DFT (r2SCAN) run on Ga₄SrBa [F4̄3m, #216] finished: dimensionless electron–phonon coupling λel-ph = 1.155, electron mean free path at 300 K = 3.043 nm
PET-OMat-S (machine-learned potential) run on Ti4CuInN2 [P-6m2] finished: Hill-averaged shear modulus GH = 75.38 GPa, VRH Young's modulus = 191.4 GPa, elastic modulus C11 = 255.8 GPa, elastic modulus C12 = 75.85 GPa, elastic modulus C13 = 90.04 GPa, elastic modulus C33 = 223.9 GPa
PET-MAD-S 1.6+D3(BJ) (machine-learned potential) run on TiHfGe₂C₄ [P3m1, #156] (remark: without LO-TO splitting) finished: ω_max(Γ) = 750 cm-1
MS-B86bl run on TaRuAs [F-43m] finished: atomic volume = 17.3 Å^3/atom
DFT-PBEsol run on zincblende cadmium monosulfide [F4̄3m, #216], +0.5% equibiaxial strain in (110) (remark: without LO-TO splitting) finished: ω_max(Γ) = 233 cm-1 [experiment: CdS (F-43m): highest zone-centre phonon = 246 cm⁻¹ (film, 4.1 nm, 100 K, in situ resonant Raman)]
TM run on Ba₂As [Fm3̄m, #225] finished: density of states within about 0.2 eV of the Fermi energy = 0.759 states/eV per atom, avg. Fermi velocity vF = 3.572 10⁵ m/s
PBEsol+D3(BJ) run on HgAg₂Br₂I₂ [P1, #1] finished: me* = 0.23 mₑ
MACE-MPA-0 (machine-learned potential) run on MgCa₂O₃ [P3̄m1, #164] finished: lowest optical phonon frequency at Γ (imaginary shown as negative) = 156.3 cm-1
hybrid DFT (HSE06) run on SnBi₂PbO₆ [R3, #146] finished: theoretical bandgap = 3.41 eV
hybrid DFT (HSE06) run on L12 Pd₃Fe [Pm3̄m, #221] (remark: without LO-TO splitting) finished: ω_max(Γ) = 218 cm-1
hybrid DFT (HSE06) run on AuGaSe2 [I-42d] finished: atomic volume = 24.5 Å^3/atom
TASK run on MgBaO₂ [Cmcm, #63] finished: directionally averaged hole effective mass (harmonic mean) = 1.505 mₑ
r²SCAN+rVV10 run on Cd₂MgS₃ [P3m1, #156] (remark: doubtful: it includes the strain energy of another functional's geometry) finished: enthalpy of formation = -1.10 eV per atom
DFT-PBEsol run on LaLuO3 [P-6m2] finished: atomic volume = 19.6 Å^3/atom
PET-OMat-S (machine-learned potential) run on Ti₄Sc₄SiGe₃ [I4mm, #107] finished: atomic volume = 18.5 Å^3/atom
DFT (LDA) run on Ir₃Nb [Pm3̄m, #221] finished: atomic volume = 14.4 Å^3/atom [experiment: volume = 14.75 Å³/atom (diffraction)]